Simulation summary

When the (001) surface of HfPd12Pb3 (#123) is calculated with r2SCAN, the energy of hydrogen adsorption with the regularized-restored SCAN (r²SCAN) functional is -0.50 eV, the energy of sulfur adsorption with the regularized-restored SCAN (r²SCAN) functional is -1.98 eV and the r²SCAN adsorption energy difference ΔE_H* − ΔE_S* is 1.48 eV.
When Hf2Hg (#139) is calculated with r²SCAN+rVV10, the average volume per atom is 21.2 Å³ per atom.
When a V(Bi)^{×} center in Bi4GeTe7 (#164) is calculated with r²SCAN+rVV10, the change in net spin moment caused by a single vacancy is 0.00 μ_B.
We ran band alignment in G0W0 (on r²SCAN's bands) on the (010) surface of Al4CO4 (#36) and found that its G₀W₀ ionisation potential (IP) is 9.05 eV and its G0W0 electron affinity of the most stable surface is 2.78 eV.
We ran G₀W₀@r²SCAN on ZnBe2Se3 (Fdd2) and found that its calculated G₀W₀ quasiparticle band gap is 4.15 eV.
When Fe7Co24Sb (#221) is calculated with r2SCAN, the average volume per atom is 11.3 Å³ per atom.
We ran r2SCAN on Sr3Al2As4 (#15) and found that its ε_elec from r2SCAN is 7.98.
We ran r2SCAN on Cr4ZnGaC2 (#187) and found that its modulus of elasticity in shear is 87 GPa and its modulus of elasticity in tension is 214 GPa.
When KYRuH6 (#216) is calculated with evGW0, the calculated bandgap is 3.94 eV.
When the (211) surface of Sc2WO6 (#136) is calculated with r2SCAN, the surface energy per unit area is 1.23 J m⁻².
When Ba3MgTaNbO9 (P3m1) is calculated with HSE06, the calculated bandgap is 4.52 eV.
When NbMnGe (#189) is calculated with r2SCAN, the modulus of elasticity in shear is 90 GPa and the modulus of elasticity in tension is 226 GPa.
When LuYO3 (#185) is calculated with r2SCAN, the modulus of elasticity in shear is 67 GPa and the modulus of elasticity in tension is 175 GPa.
When Sr2As2O7 (#12) is calculated with HSE06, the calculated smallest direct gap is 5.61 eV.
When Cu2HfSe3 (C2/m) is calculated with DD-RSH-CAM with spin-orbit coupling, the calculated bandgap is 1.33 eV.
We ran r²SCAN+rVV10 on TmAgSn (#186) and found that its bulk elastic modulus is 85 GPa.
When the (100) surface of SrBi3 (#221) is calculated with PBEsol, the surface energy per unit area is 0.56 J m⁻².
In the lab, BN (hexagonal (layered), P63/mmc) shows a smallest direct gap of 6.42 eV (film, 300 K, photocurrent excitation spectroscopy). When BN (F-43m) is calculated with HSE06, the calculated smallest direct gap is 10.61 eV.
When CuCrTeO6 (#7) is calculated with r²SCAN+U, the bulk elastic modulus is 189 GPa.
We ran r2SCAN on HfGeO4 (#88) and found that its ε_elec from r2SCAN is 4.33.
When the (10-12) surface of CsMo3Cl7 (P-31c) is calculated with r²SCAN+rVV10, the surface energy per unit area is 0.20 J m⁻².
We ran HSE06 on MnSb3C8N8H20F24 (P1) and found that its calculated bandgap is 1.76 eV.
We ran r²SCAN+rVV10 on AgZnGaTe3 (I-42d) and found that its average volume per atom is 29.5 Å³ per atom.
We ran r²SCAN+rVV10 on ThPtGa3 (#107) and found that its net magnetic moment μ is 0.00 Bohr magnetons per atom.
We ran r2SCAN on the (001) surface of TlAgS (#62) and found that its surface energy per unit area is 0.25 J m⁻².
We ran r2SCAN on Fe4Co5 (I4/mmm) and found that its modulus of elasticity in shear is 111 GPa and its modulus of elasticity in tension is 281 GPa.
When Mo2Co3Si (#194) is calculated with PBEsol, the crystal density is 9.38 g/cm³, the formation energy with respect to competing phases is -37 meV/atom and the density of states at the Fermi energy is 1.19 per eV per atom.
When Ni16Sn15WO48 (#146) is calculated with r²SCAN+U, the maximum local magnetic moment is 1.71 μ_B and the μ_0M_s is 0.00 T.
We ran r2SCAN on Nb4V2Si5 (#72) and found that its net magnetic moment μ is 0.00 Bohr magnetons per atom.
We ran r2SCAN on Ca2Fe2O7 (#227) and found that its crystal density is 4.23 g/cm³, its formation energy with respect to competing phases is 89 meV/atom, its cohesive energy is 5.02 eV per atom and its density of states at the Fermi energy is 0.10 per eV per atom.
We ran r2SCAN on double perovskite La2ZnPtO6 and found that its modulus of elasticity in shear is 55 GPa and its modulus of elasticity in tension is 148 GPa.
We ran r2SCAN on Sc5Te3 (Pnma) and found that its modulus of elasticity in shear is 34 GPa and its modulus of elasticity in tension is 89 GPa.